formula & space group & case & expt. & functional & remark & result \\
\hline
WSe2 & - & neutral W monovacancy (VW) in a sheet, 36-atom simulation cell & - & DFT-PBE & - & height between the outermost atoms 3.381 Å; mean outward shift of the defect site's first shell of neighbours 0.009 Å; largest shift of a host atom 0.066 Å \\
Ni2Cu3 & R-3m & - & - & RPBE & - & density of states within about 0.2 eV of the Fermi level 0.720 states/eV per atom \\
omega-WB2 & - & Mo substitutional on W (MoW), 1 in every 16 substituted & - & DFT-PBEsol & - & density of states within about 0.4 eV of the Fermi level 0.276 states/eV per atom \\
ReSTe & R3m & - & ReSTe (F-43m): volume = 21.11 Å³/atom (296 K, diffraction) & PBE+D3(BJ) & - & volume 19.8 Å³/atom \\
In4Al2B2SbAs7 & Amm2 & - & - & DFT-r2SCAN & - & mean electron effective mass 0.07 m_e \\
Zr4CuHg & P4/mmm & (101) surface, 12.4 Å film & - & DFT-PBE & - & density of states within about 0.2 eV of the Fermi level 1.033 states/eV per atom \\
MgSnGe2O4 & Amm2 & - & - & rVV10 & - & mean electron effective mass 0.54 m_e \\
rutile SnO2 & P42/mnm & (100) facet, t_film = 4.8 Å & SnO2 (P42/mnm): electron affinity = 4.9 eV & DFT-PBEsol & - & electron affinity 6.25 eV \\
InGa3AlP4As & Cm & - & - & DFT (LDA) & doubtful: it includes the strain energy of another functional's geometry & formation energy -0.37 eV/atom \\
Cd4Se2STe & Pm & - & - & AM05 & - & volume 29.1 Å³/atom \\
GaAl4P4As & R3m & - & - & DFT-PBEsol & - & elastic constant C13 43.83 GPa; elastic constant C33 162.5 GPa; elastic constant C44 39.95 GPa; Poisson's ratio (Hill average) 0.269; Vickers hardness (empirical estimate) 6.879 GPa; longitudinal speed of sound in a polycrystal 6.931 km/s \\
C15 ZrV2 & - & - & - & DFT-PBEsol & - & density of states within about 0.4 eV of the Fermi level 1.805 states/eV per atom \\
Zn5S2Se2Te & I-4m2 & (100) facet, t_film = 8.1 Å & - & AM05 & - & computed smallest direct gap 1.810 eV \\
Na2CO3 & P-1 & neutral C monovacancy (VC), 36-atom simulation cell & - & HSE06@PBE & - & computed widest gap near the Fermi level 4.782 eV; computed gap between filled and empty levels 4.782 eV \\
MnCoB4 & Pmm2 & Ru substituting for Co, 1 in 4 & - & DFT-r2SCAN & - & density of states within about 0.4 eV of the Fermi level 0.276 states/eV per atom \\
In2SeS & P63mc & sheet, 1 layer & - & HSE06@PBE & - & computed smallest direct gap 2.534 eV \\
Mo4Se4Te3S & - & ultrathin sheet & - & DFT-PBE & doubtful & work function 4.96 eV \\
Si3C & R3m & - & - & DFT (LDA) & - & density of states within about 0.4 eV of the Fermi level 0.229 states/eV per atom \\
SrTe & - & (001)-oriented film, t ≈ 13 Å, outermost Sr atoms replaced with Ca & - & DFT-PBE & - & ionization energy 4.93 eV \\
Sr2SbVO6 & Amm2 & - & - & DFT-PBEsol & - & density of states within about 0.4 eV of the Fermi level 0.247 states/eV per atom; spin polarisation near the Fermi level 65.84 %; largest spin moment on one atom 0.486 μB \\
Ca2Cd6SiGe & P4mm & - & - & DFT-PBE & doubtful: it includes the strain energy of another functional's geometry & formation energy -0.12 eV/atom \\
black As & - & ultrathin sheet, number of layers: 4 & As (R-3m): work function = 3.75 eV (polycrystal, not well substantiated, photoelectric) & DFT (LDA) & doubtful: the k-mesh, or the interpolation on it, may be too coarse & work function 4.53 eV \\
rock-salt ScN & - & (001) facet, t_film = 6.8 Å & - & DFT-PBE & - & ionization energy 3.51 eV \\
HP3-SiS2 & - & (110) facet, t_film = 6.0 Å & - & DFT-PBEsol & doubtful: it includes the strain energy of another functional's geometry & surface energy 0.67 J/m2 \\
MgZnSn2O6 & R3 & Bi substitutional on Sn (BiSn) (site 2 of 2), 1 in every 8 substituted & - & RPBE & - & net spin moment of the cell 0.926 μB; largest spin moment on one atom 0.152 μB \\
Ir2Ni & - & (0001) film, about 13 Å thick ({111} on the underlying cubic axes), with Ru for the outermost Ir & - & RPBE & doubtful & work function 5.07 eV \\
TiOCl & Pmmn & ultrathin sheet, number of layers: 2 & - & r2SCAN+D3(BJ) & doubtful: the k-mesh, or the interpolation on it, may be too coarse & mean distance to the nearest neighbour 2.121 Å; height between the outermost atoms 12.54 Å; mean spacing of the layers 7.540 Å \\
TiMoNi4 & C2/m & - & - & DFT-PBEsol & - & density of states within about 0.2 eV of the Fermi level 0.681 states/eV per atom \\
In2GaPAs2 & P3m1 & neutral As-on-P antisite, 24-atom cell, from the pure elements & - & DFT-PBEsol & - & formation energy -0.08 eV \\
In2GaAsSb2 & P3m1 & (11-20) facet, t_film = 9.0 Å & - & DFT (LDA) & - & computed smallest direct gap 0.751 eV \\
FeCo2Pt & C2/m & - & - & EAM (force field) & - & bulk modulus 184 GPa \\
TaMoS4 & C2/m & sheet, 2 layers & - & DFT (LDA) & - & work function 6.10 eV \\